Computed values

When nantokite (cuprous chloride) is calculated with DFT-LDA, the effective isotropic shear modulus μ is 12.4 GPa, the isotropic Young's modulus is 35.4 GPa, the polycrystalline Poisson's ratio ν is 0.421, the C11 is 83.7 GPa, the C12 is 69.6 GPa and the C13 is 69.6 GPa. When it is measured, the shear modulus is 8.9 GPa, the Young's modulus is 24.8 GPa, the Poisson's ratio is 0.396 (zincblende, Hill average from single-crystal stiffnesses, ultrasonic pulse), the C11 is 47 GPa (sphalerite, 300 K) and the C12 is 36.3 GPa (sphalerite). We ran SCAN on NaAsS2 in P21/c and found that its theoretical VBM–CBM gap is 1.5 eV. In the lab, NaAsS2 (P21/c) shows a band gap of 2.23 eV. When monoclinic copper germanium sulfide (at the r2SCAN geometry) is calculated with HSE06 hybrid DFT, the theoretical VBM–CBM gap is 1.2 eV. In the lab, Cu2GeS3 (Cc) shows a band gap of 1.59 eV (exciton photoluminescence). When aluminum arsenide (AlAs) is calculated with PBE+D3 (remark: without LO-TO splitting), the top zone-centre optical mode is 359 1/cm. Experiment gives it a highest zone-centre phonon of 363 cm⁻¹ (zinc blende, Raman). When orthorhombic osmium diboride is calculated with B3LYP, the formation energy from the elements is -0.2 eV per atom. We ran r2SCANh on tetragonal thallium monoselenide and found that its theoretical lowest direct bandgap is 1.42 eV. Experimentally, TlSe (I4/mcm) has a smallest direct gap of 0.99 eV (in the basal plane, polarised optical measurement). We ran DFT-LDA on CaC2-type barium acetylide and found that its V/N is 22 A^3/atom. When rhodium metal (Rh) is calculated with DFT (PBEsol), the B0 is 297 GPa. Experiment gives it a bulk modulus of 270.4 GPa (298 K, isothermal).